Task: estimate the r2SCAN result for MnSnNi₁₀ (C2/m, monoclinic).
Answer: Sn-site bond length averaged over the 12 nearest neighbours 2.569 Å

Q: What does optB88-vdW give for Mn₅Ga (Cmmm, orthorhombic)?
A: The DOS within ~0.2 eV of EF is 1.036 states/eV per atom, the spin polarization ratio near the Fermi energy is 36.73 % and the maximum local spin moment is 2.566 Bohr magnetons.

Task: estimate the HSE06 result for HfNi₆Al (P-6m2, hexagonal).
Answer: calculated band gap 0.00 eV

Task: estimate the r2SCAN result for YbRu2P2 (I4/mmm).
Answer: atomic volume 15.6 Å³/atom

Task: estimate the PET-OMat-S (machine-learned potential) result for In₆PSb₅ (C222, orthorhombic) (at 1.5 GPa) (remark: without LO-TO splitting).
Answer: maximum zone-center phonon frequency (no LO-TO splitting) 283 1/cm

Task: estimate the PBE0 result for calcium nitride (P-3m1, trigonal).
Answer: calculated Eg (direct) 3.684 eV
When Ca3N2 (α, anti-bixbyite, Ia-3) is measured, the band gap is 1.55 eV.

Q: What does SevenNet-0 (machine-learned potential) give for AgAcPH (P4/nmm, tetragonal) (shear strain of +3.6% between the [100] and [001] directions)?
A: The E_strained − E_unstrained is 3.284 meV per atom and the τ_shear is 1.554 GPa.

Q: What does rVV10 give for ordered InSbS₁.₅Se₁.₅ (R3m, rhombohedral)?
A: The wavenumber of the lowest-lying optical phonon at the Brillouin zone centre (negative if imaginary) is 20.43 1/cm.

Task: estimate the PBEsol result for AgGaGeSe₄ (I-4, tetragonal) (+2.4% [100] uniaxial strain, lateral dimensions fixed).
Answer: E_strained − E_unstrained 2.158 meV per atom and σ_uniaxial (tensile > 0) 1.159 GPa

Task: estimate the WC result for Ag₂HgSiTe₄ (I-42m, tetragonal) (remark: doubtful: it includes the strain energy of another functional's geometry).
Answer: E_form -0.03 eV/atom

Task: estimate the LDA result for CrCuTe₄ (P2/m, monoclinic).
Answer: net spin moment 0.43 μB/atom

Task: estimate the CHGNet 0.3.0 (machine-learned potential) result for Ca₂Pt₅AuAl₄ (Cmmm, orthorhombic) (uniaxial strain ε = +0.75% along [001]).
Answer: atomic volume 18.4 Å³/atom

Task: estimate the PBEsol+DMFT result for Hf₃NbCN₃ (Immm, orthorhombic).
Answer: long-time d-shell moment in the paramagnet (maximum over sites) 0.124 Bohr magnetons, largest instantaneous d-electron local moment 1.634 Bohr magnetons and quasiparticle mass enhancement 1.051

Q: What does PBEsol give for V₅Al (Cmmm, orthorhombic) (at 10 GPa)?
A: The atomic volume is 12.6 Å³/atom.

Task: estimate the r²SCAN+rVV10 result for CdZrCu₄ (F-43m, cubic).
Answer: DOS within ~0.2 eV of EF 0.197 states/eV per atom

Q: What does PBEsol give for InGaAlP₃ (P3m1, trigonal)?
A: The atomic volume is 21.9 Å³/atom.

Q: What does r2SCAN give for ordered Sc₀.₂₅Ga₀.₅Al₀.₂₅N (I-4, tetragonal)?
A: The atomic volume is 11.9 Å³/atom.

Q: What does BEEF-vdW give for NbPt₆Ga (P4/mmm, tetragonal)?
A: The DOS within ~0.2 eV of EF is 0.304 states/eV per atom.

Task: estimate the r2SCAN result for LaFeF₆ (Fm-3m, cubic) (+1.6% biaxial (110) strain at constant perpendicular cell length) (remark: without LO-TO splitting).
Answer: maximum zone-center phonon frequency (no LO-TO splitting) 576 1/cm

Q: What does PET-OMat-S+D3(BJ) (machine-learned potential) give for InGa₅P₆ (P3m1, trigonal)?
A: The E_form is -0.34 eV/atom.

Q: What does HSEsol give for copper(I) nitrate (R-3c, rhombohedral)?
A: The bulk modulus K is 65 GPa.

Task: estimate the PBEsol result for RbLiZrF₆ (P312, trigonal) (remark: without LO-TO splitting).
Answer: maximum zone-center phonon frequency (no LO-TO splitting) 569 1/cm

Task: estimate the PBEsol result for zinc aluminum selenide (P-42m, tetragonal).
Answer: calculated band gap 2.05 eV
Measurements on ZnAl2Se4 (I-4) find a band gap of 3.5 eV (single crystal, 298 K).

Q: What does r2SCAN give for ordered MgS₀.₂Se₀.₈ (I4/mmm, tetragonal) ((001) plane strained biaxially by -0.75%)?
A: The E_strained − E_unstrained is 1.034 meV per atom and the ⟨σ∥⟩ (tension positive) is -1.131 GPa.

Q: What does vdW-DF3-opt1 give for AlBN₂ (Pmn2₁, orthorhombic) (at 4 GPa)?
A: The atomic volume is 7.9 Å³/atom.

Q: What does HSE06 give for lead metaantimonate (C2/m, monoclinic)?
A: The bulk modulus K is 92 GPa.

Task: estimate the PET-OMat-S (machine-learned potential) result for CaLaAuGa (F-43m, cubic).
Answer: atomic volume 25.9 Å³/atom

Q: What does LDA give for sodium zinc arsenate (I-4, tetragonal) (remark: doubtful: it relaxed to a cell whose proportions differ from the given one's by over 8%)?
A: The direction-averaged hole mass mh (harmonic mean) is 2.541 mₑ.

Q: What does PET-MAD-S 1.6 (machine-learned potential) give for rock-salt germanium telluride?
A: The atomic volume is 26.6 Å³/atom.
In the lab, it shows a volume of 27.27 Å³/atom (diffraction).

Task: estimate the r2SCAN result for WMoPtAl (F-43m, cubic) (lattice fixed to that of WMoNiAl) (remark: without LO-TO splitting).
Answer: maximum zone-center phonon frequency (no LO-TO splitting) 337 1/cm

Q: What does PBEsol give for Ga₂Al₄N₃As₃ (Cm, monoclinic) (uniaxial strain ε = +1.6% along [100])?
A: The longest N bond length in the first coordination shell is 2.111 Å and the avg. transverse strain εT is -0.451 %.

Q: What does HSE06 give for CsNaHgSe2 (I-4m2)?
A: The E_form is -0.93 eV/atom.